1. magnesium zinc mercury telluride MgZnHg₂Te₄ (space group I-42m), under biaxial strain of +1% in the (001) plane: HSE strain perpendicular to the (001) plane -1.302 %
2. intermetallic CoAgAl₅ (space group R3m), in the CoCuAl₅ lattice: r²SCAN mean nearest-neighbour (NN) spacing 2.584 Å, avg. NN distance at the Ag site (12 neighbors) 2.760 Å
3. Ca₄O₂TeSe (space group Amm2): r²SCAN E_onset (α = 10 μm⁻¹) 3.423 eV, reflectivity R(λ = 589 nm) 16.29 %, 589 nm refractive index 2.353, imaginary part of the refractive index at 589 nm 0.001, 193 nm refractive index 1.854, imaginary part of the refractive index at 193 nm 1.876
4. uranium silver germanide UAg₂Ge₂ (space group I4/mmm): r2SCAN-L net magnetic moment μ 0.57 μB/atom
5. intermetallic MnFePtNi (space group Pmmm): GGA-PBEsol longest Pt bond length in the first coordination shell 2.602 Å
6. MnSeO₄ (manganese(II) selenate) (space group Cmcm), under biaxial strain of -0.75% in the (001) plane: GGA-PBEsol volume per atom 13.0 Å³/atom [experiment: unstrained MnSeO4 (Pnma): volume = 13.39 Å³/atom (diffraction)]
7. TlSeS (space group P21/c), at 6 GPa: rev-vdW-DF2 longest S bond length in the first coordination shell 2.571 Å
8. vanadium indium fluoride VInF₃ (space group Pm-3m): HSE E_onset (α = 10 μm⁻¹) 4.862 eV, reflectivity R(λ = 589 nm) 9.862 %, 589 nm refractive index 1.916, imaginary part of the refractive index at 589 nm 0.000, 193 nm refractive index 1.983, imaginary part of the refractive index at 193 nm 1.229
9. RhNiSi₃Ge (space group P2₁/m): optPBE-vdW (remark: doubtful: it includes the strain energy of another functional's geometry) configurational energy (Pm ordering taken as zero) 0.324 meV/atom
10. rutile molybdenum(IV) oxide, under biaxial strain of +1.5% in the (110) plane: r²SCAN volume per atom 11.7 Å³/atom [experiment: unstrained MoO2 (P42/mnm): volume = 11.02 Å³/atom (diffraction)]
11. sodium lithium uranium oxide Na₂Li₄UO₆ (space group P-3m1): MACE-MPA-0 (machine-learned potential) formation energy -2.26 eV/atom
12. intermetallic VCr₇ (space group P4/mmm): GGA-PBEsol formation energy -0.04 eV/atom